Calculated properties

## monoclinic AcCuF<sub>6</sub> (space group C2/m), at 7.5 GPa
PBEsol results
calculated band gap E<sub>g</sub>: 0.9 eV

## Al3InN2PAs (space group P1)
r²SCANh results
calculated band gap E<sub>g</sub>: 2.1 eV

## ZrCuGa2 (space group P4/nmm)
LDA results
calculated band gap E<sub>g</sub>: 0.0 eV

## cubic NaLiAgBi (space group F-43m)
TASK results
calculated band gap E<sub>g</sub>: 0.0 eV

## orthorhombic GaSb (space group Cmc2<sub>1</sub>)
r²SCAN results
calculated band gap E<sub>g</sub>: 0.4 eV
measured: GaSb (zincblende, F-43m): band gap 0.81 eV (4 K)

## LaRhGa3 (space group Fmm2)
rev-vdW-DF2 results
calculated band gap E<sub>g</sub>: 0.0 eV

## In2Se5S (space group P1)
rVV10 results
calculated band gap E<sub>g</sub>: 0.3 eV

## cubic ordered MgS<sub>0.25</sub>Se<sub>0.75</sub> (space group Pm-3m), -1.6% uniaxial strain along [110]
optPBE-vdW results
calculated band gap E<sub>g</sub>: 1.9 eV

## HfZrSn (space group I4mm), on the lattice of HfNbSn
r²SCAN results
calculated band gap E<sub>g</sub>: 0.0 eV

## trigonal PSeCl (space group P3m1), on the lattice of AsSeCl
HSE03 results
calculated band gap E<sub>g</sub>: 1.2 eV

## MoSi2-type Zr<sub>2</sub>Pd (space group I4/mmm), +3% shear strain between [110] and [001]
PBEsol results
calculated band gap E<sub>g</sub>: 0.0 eV

## KNa2Au3SbP (space group R3m)
PBEsol results
remark: doubtful: the gap is so narrow that the bands may be crossed or inverted
calculated band gap E<sub>g</sub>: 0.0 eV

## zinc-blende AlP (space group F-43m), -3% biaxial strain in the (111) plane
r²SCAN0 results
calculated band gap E<sub>g</sub>: 2.9 eV
measured: unstrained AlP (F-43m): band gap 2.45 eV (300 K, indirect absorption edge)

## monoclinic SrV<sub>2</sub>O<sub>6</sub> (space group C2/m), at 6 GPa
rev-vdW-DF2 results
calculated band gap E<sub>g</sub>: 2.2 eV

## Mg2Cd3S4Se (space group R3m)
DSH results
calculated band gap E<sub>g</sub>: 2.7 eV

## rhombohedral Ga<sub>7</sub>P<sub>3</sub>Bi<sub>2</sub>Sb<sub>2</sub> (space group R3m)
r²SCAN0+SOC results
calculated band gap E<sub>g</sub>: 0.4 eV

## hexagonal YAlCO (space group P6<sub>3</sub>mc)
TPSSh results
calculated band gap E<sub>g</sub>: 2.0 eV

## Rb2K3AgO2Te (space group Pmm2)
PBEsol+D3(BJ) results
calculated band gap E<sub>g</sub>: 1.4 eV

## In5GaP5As (space group Pmm2)
HSE06 results
calculated band gap E<sub>g</sub>: 1.2 eV

## tetragonal AgCuHgSnS<sub>4</sub> (space group I-4)
B3PW91 results
calculated band gap E<sub>g</sub>: 1.1 eV

## rock-salt NbC (space group Fm-3m)
mBEEF results
calculated band gap E<sub>g</sub>: 0.0 eV
measured: band gap 0 eV (NaCl type, a metal, no gap)

## trigonal Th<sub>2</sub>N<sub>2</sub>Se (space group P-3m1), +1% uniaxial strain along [1-100]
HISS+SOC results
calculated band gap E<sub>g</sub>: 2.8 eV

## tetragonal WRu<sub>3</sub>Si<sub>2</sub> (space group P4/mmm)
TPSS results
calculated band gap E<sub>g</sub>: 0.0 eV

## tetragonal KAgSe (space group P4/nmm), +3.6% shear strain between [001] and [110]
HSE06 results
calculated band gap E<sub>g</sub>: 1.4 eV